Simulation summary

[PET-MAD-S 1.6 (machine-learned potential)] Si4C3Ge (space group Pmm2), under biaxial strain of +2% in the (001) plane, other dimensions fixed: min. optical phonon freq. at Γ (imag. as negative) = 164.1 cm-1
[rev-vdW-DF2] GaS (space group R-3m): min. optical phonon freq. at Γ (imag. as negative) = 71.49 cm-1, isotropic average of the lattice thermal conductivity tensor at room temperature = 19.05 W m-1 K-1, κph(300 K) perpendicular to the c axis = 27.43 W m-1 K-1, κl,avg (300 K, no isotope scattering) = 19.97 W m-1 K-1 [experiment: GaS (P63/mmc): thermal conductivity 10 W/(m K) (single crystal, in the basal plane, 295 K, steady-state heat flow)]
[PBEsol] ZrHfGe2Sb2 (space group P4mm): min. optical phonon freq. at Γ (imag. as negative) = 96.42 cm-1, phonon-limited basal-plane resistivity at room temperature = 14.57 uOhm cm, ρph(300 K) along c = 57.74 uOhm cm, total EPC strength λ = 0.314, electron mean free path at room temperature = 10.18 nm
[SevenNet-0+D3(BJ) (machine-learned potential)] K2Mg2Si2O7 (space group P-31m), at 4.5 gigapascals: min. optical phonon freq. at Γ (imag. as negative) = 150.2 cm-1